Calculated properties

Crystal, Symmetry, Case, experiment, Theory, Remark, Result
Ir3Ni, P-6m2, -, -, GGA-PBEsol, -, average DOS within approximately ±0.2 eV of the Fermi level 1.375 states/eV per atom; avg. Fermi velocity vF 3.392 10⁵ m/s
orthorhombic BaS3 (100), Aea2, film 3.4 angstroms in thickness, "BaS3 (P-421m): optical gap 2.6 eV (give or take 0.1, at room temperature, from a Tauc plot of transmittance, on a polycrystalline film)", r2SCAN meta-GGA, -, calculated smallest valence-to-conduction band gap at the same k-point 1.398 eV
tetragonal Bi2Cu2YTe2O4, I4/mmm, "neutral antisite Cu on the Te sublattice (Cu_Te), periodic cell with 33 atoms", -, rVV10, -, average DOS within approximately ±0.4 eV of the Fermi level 0.186 states/eV per atom
Ca2Pt3InAl4, P-4m2, "neutral In interstitial, 30-atom cell", -, r2SCAN+SOC, -, average DOS within approximately ±0.4 eV of the Fermi level 0.402 states/eV per atom
tetragonal Al3Cu2Ru, P4/mmm, "neutral vacant Ru site (Va_Ru), periodic cell with 24 atoms", -, r2SCAN meta-GGA, -, mean outward displacement of first-shell atoms from the defect site -0.043 Å; largest displacement of a host atom 0.054 Å
Hf2VSnS8, P2/m, "sheet, 2 layers", -, HISS, -, total magnetic moment per atom 0.08 μB/atom
trigonal Zn2TlCsSb2 (11-20), P-3m1, film 6.8 angstroms in thickness, -, r2SCAN meta-GGA, -, calculated band gap 0.79 eV
orthorhombic BiCaO2I (110), Cmcm, film 5.2 angstroms in thickness, -, r2SCAN meta-GGA, -, ionization potential (IP) 5.44 eV
Ru2Al3, I4/mmm, "Li substituting for Ru, 25% Li", -, vdW-DF3-opt1, -, average DOS within approximately ±0.4 eV of the Fermi level 0.359 states/eV per atom
orthorhombic ScPoBr, Pmmn, "free-standing 2D crystal, 2L", -, r2SCAN+D3(BJ), -, calculated smallest valence-to-conduction band gap at the same k-point 0.638 eV
PrCo2Si2, I4/mmm, "(100) surface, 5.8 Å film", -, GGA-PBEsol, doubtful, total magnetic moment per atom 0.42 μB/atom
trigonal AlZr3CN, P-3m1, -, -, r2SCAN meta-GGA, -, average DOS within approximately ±0.4 eV of the Fermi level 0.362 states/eV per atom